Simulation summary

Task: estimate the PBEsol result for Ga4 O10 Pb3 Sr1 (P1) (remark: without LO-TO splitting).
Answer: top zone-centre optical mode 755 cm⁻¹

Task: estimate the HSE06 result for B1 Ga2 Pd3 (Pmm2).
Answer: calculated band-gap energy 0.0 eV

Q: What does PBEsol give for Ag4Sn2S2Te3Se (P1)?
A: The lattice parameter along the a axis is 7.000 angstrom, the lattice constant b is 7.391 angstrom, the c is 7.484 angstrom, the crystal density is 5.866 g/cm³ and the mean nearest-neighbour distance is 2.558 angstrom.

Task: estimate the PBEsol+SOC result for Co1 Cu1 Zn1 Zr1 (F-43m).
Answer: total magnetic moment per atom 0.1 Bohr magnetons per atom

Q: What does MS0 give for MnBeZn2O4 (I-42m)?
A: The m_e* is 0.24 m0.

Q: What does sX-LDA give for rhombohedral bismuth telluride (R-3m)?
A: The calculated band-gap energy is 0.6 eV.
As measured, it has a band gap of 0.15 eV (300 K).

Task: estimate the PET-OMat-S (machine-learned potential) result for Cu1 Nb1 Rh2 (P4/mmm).
Answer: average volume per atom 14 Å³/atom

Q: What does rVV10 give for As1 Co1 O4 (C2/m) ((100) plane strained biaxially by -1.2%)?
A: The lowest optical-branch frequency at the BZ center (negative for an imaginary mode) is 217.8 cm⁻¹.

Q: What does r2SCAN give for Al1 Ir1 Zr1 (P6_3/mmc)?
A: The density of states within about 0.2 eV of the Fermi energy is 0.411 states/eV per atom, the ħω_p (directional average) is 5.420 eV, the in-plane Drude plasma frequency is 4.917 eV, the unscreened plasma frequency along c is 6.306 eV, the bulk resistivity × MFP, directional mean is 11.96 10⁻¹⁶ Ω m² and the in-plane ρ_0 × λ (⊥ c) is 13.14 10⁻¹⁶ Ω m².

Q: What does MACE-MPA-0 (machine-learned potential) give for MgP2 (Pna21)?
A: The Hill shear modulus is 15.66 GPa, the isotropic Young's modulus in the Voigt–Reuss–Hill (VRH) scheme is 42.94 GPa, the isotropic Poisson ratio (VRH) is 0.371, the polycrystalline longitudinal sound velocity is 6.063 km/s, the transverse acoustic velocity v_T in polycrystalline form is 2.743 km/s and the Θ_D (elastic) is 324.1 K.

Task: estimate the LDA+SOC result for La2Cr4Si3GeC2 (I4mm) (remark: doubtful: it includes the strain energy of another functional's geometry).
Answer: mixing energy relative to LaCr2Si2C and LaCr2Ge2C in the P4/mmm structure 35.24 meV/atom

Q: What does PBEsol give for Cu2 Ge1 S1 Te3 Zn1 (Cm) (uniaxial strain ∥ [010]: +1.2%)?
A: The average volume per atom is 24 Å³/atom.

Q: What does PET-OMat-S (machine-learned potential) give for In2Al2NAs3 (P-4m2)?
A: The enthalpy of formation is -0.2 eV per atom.

Task: estimate the AK13 result for Ag1 Cl4 In1 (I-4) (pressurized to 6 GPa).
Answer: average electronic part of the relative permittivity 3.160 and n_avg (long-wavelength limit, mean over directions) 1.778

Q: What does MACE-MPA-0 (machine-learned potential) give for Au1 Ni1 Sr1 Zn1 (R3m)?
A: The average volume per atom is 22 Å³/atom.

Q: What does HSE06 give for InGaPSb (P2221)?
A: The calculated lowest direct bandgap is 0.446 eV.

Q: What does PBEsol give for Ag1 Au1 Ba2 O4 (C2/m)?
A: The m_e* is 0.62 m0.

Task: estimate the HSE03 result for NbCo2Ga (I4/mmm).
Answer: calculated band-gap energy 0.0 eV

Task: estimate the PBEsol result for Ag1 Sc1 Ta1 (P4/nmm).
Answer: enthalpy of formation -0.1 eV per atom

Task: estimate the r2SCAN result for Fe1 Ni2 Te4 (C2/m) (pressurized to 5 GPa).
Answer: calculated band-gap energy 0.0 eV

Q: What does LDA give for Ni6Ge2Si (P-62m)?
A: The density of states within about 0.2 eV of the Fermi energy is 0.317 states/eV per atom.

Task: estimate the PBEsol result for ordered TaAs0.5P0.5 (Imm2).
Answer: calculated band-gap energy 0.0 eV

Q: What does r2SCAN give for MnGaGe (P4/nmm) (-2.4% uniaxial strain along [100], other dimensions held)?
A: The density of states within about 0.2 eV of the Fermi energy is 0.495 states/eV per atom, the spin polarization around the Fermi energy is -12.40 %, the highest spin moment of any atom is 3.171 μB and the uniaxial stress (tension positive) is -2.227 GPa.
In the lab, unstrained MnGaGe (Cu2Sb type, P4/nmm) shows an ordered moment of 1.66 μB (for Mn, M(I) site).

Task: estimate the r²SCAN+rVV10 result for ordered ZnSn0.5Si0.5Sb0.5P1.5 (P1).
Answer: enthalpy of formation -0.2 eV per atom

Task: estimate the PET-MAD-S 1.6 (machine-learned potential) result for Al2 C4 Nb3 Ti3 (P-3m1) (remark: without LO-TO splitting).
Answer: top zone-centre optical mode 663 cm⁻¹

Task: estimate the PBEsol result for Cs2PbClI3Br2 (Fmm2).
Answer: enthalpy of formation -1.2 eV per atom

Task: estimate the M06-SX result for Ni1 O3 Zr1 (R-3) ((10-10) plane strained biaxially by +1.5%).
Answer: highest spin moment of any atom 1.771 μB

Task: estimate the TM result for B4 Hf1 Mo1 (P6/mmm).
Answer: density of states within about 0.2 eV of the Fermi energy 0.368 states/eV per atom

Task: estimate the PBEsol result for Lu1 Pb1 (Cmcm) (constrained to the ScPb lattice).
Answer: calculated band-gap energy 0.0 eV

Task: estimate the B3PW91 result for As1 Cd1 In1 S1 (R3m) (uniaxial strain ∥ [0001]: -0.75%).
Answer: calculated band-gap energy 1.1 eV

Q: What does TM give for copper (Im-3m)?
A: The average volume per atom is 11 Å³/atom.
As measured, Cu (Fm-3m) has a volume of 11.81 Å³/atom (diffraction).

Q: What does HSE06 give for ordered ZnS0.4Se0.4Te0.2 (I-4m2)?
A: The calculated lowest direct bandgap is 2.094 eV.